Q: What does r²SCAN give for FeRhCu2 [No. 123]?
A: The atomic volume is 12.5 Å³ per atom.

Task: estimate the EAM (force field) result for Ti3Mo5 [Pbam].
Answer: atomic volume 16.5 Å³ per atom

Task: estimate the GFN1-xTB (tight binding) result for Ag9Pt [No. 47].
Answer: atomic volume 18.7 Å³ per atom

Q: What does PET-OMat-S (machine-learned potential) give for niobium disilicide [No. 191]?
A: The atomic volume is 14.9 Å³ per atom.
Measurements on NbSi2 (P6222) find a volume of 14.60 Å³/atom (diffraction).

Task: estimate the r²SCAN result for InGa2BP4 [No. 160].
Answer: atomic volume 19.4 Å³ per atom

Q: What does GGA-PBEsol give for MoRuFe2 [P4/mmm] (remark: not the ground state)?
A: The atomic volume is 12.2 Å³ per atom.

Task: estimate the r²SCAN result for NiSi [Pmmn].
Answer: atomic volume 11.3 Å³ per atom
Experimentally, NiSi (Pnma) has a volume of 12.09 Å³/atom (diffraction).

Q: What does r²SCAN give for K2MgCl2I2 [No. 139] (2 GPa)?
A: The atomic volume is 29.5 Å³ per atom.

Q: What does r²SCAN give for Fe3In [No. 225]?
A: The atomic volume is 14.0 Å³ per atom.

Q: What does PET-OMat-S (machine-learned potential) give for MgFePd6 [No. 123]?
A: The atomic volume is 15.1 Å³ per atom.

Task: estimate the DFT-LDA result for LiTiIrSi [No. 216].
Answer: atomic volume 12.7 Å³ per atom

Task: estimate the r²SCAN result for SnGeSi4N8 [No. 82].
Answer: atomic volume 10.7 Å³ per atom

Q: What does MACE-MPA-0 (machine-learned potential) give for MnCo4Ni4 [I4/mmm]?
A: The atomic volume is 11.2 Å³ per atom.

Task: estimate the PET-OMat-S (machine-learned potential) result for CdHgV2O6 [No. 1] (100% unlike-species pairs, P1 ordering).
Answer: atomic volume 16.3 Å³ per atom

Q: What does HSE give for Ti6CoPt [No. 139] (-1% biaxial strain parallel to (001))?
A: The atomic volume is 15.4 Å³ per atom.

Task: estimate the PET-OMat-S (machine-learned potential) result for Ba2HgAs2 [No. 36] (-2.4% biaxial strain parallel to (001)).
Answer: atomic volume 33.1 Å³ per atom

Task: estimate the r2SCAN+rVV10 result for AgZn2AlTe4 [I-42m].
Answer: atomic volume 29.2 Å³ per atom

Q: What does PET-OMAD-S (machine-learned potential) give for Y6ScAlN8 [No. 10]?
A: The atomic volume is 13.2 Å³ per atom.

Q: What does PET-OMat-S (machine-learned potential) give for SrCuAs [I41md]?
A: The atomic volume is 22.8 Å³ per atom.

Q: What does GGA-PBEsol give for VFe2C [No. 33] (-0.75% axial strain in the [100] direction)?
A: The atomic volume is 9.2 Å³ per atom.

Task: estimate the spline MEAM (force field) result for molybdenum.
Answer: atomic volume 15.9 Å³ per atom
In the lab, it shows a volume of 15.58 Å³/atom (diffraction).

Task: estimate the SCAN result for RuBi2 [No. 225].
Answer: atomic volume 24.2 Å³ per atom

Q: What does PET-MAD-S 1.6 (machine-learned potential) give for Ta2Ir5RuGe4 [No. 139] (+2.4% biaxial strain parallel to (001))?
A: The atomic volume is 15.0 Å³ per atom.

Task: estimate the GGA-PBEsol result for Hf3VCo4 [P4/mmm].
Answer: atomic volume 14.2 Å³ per atom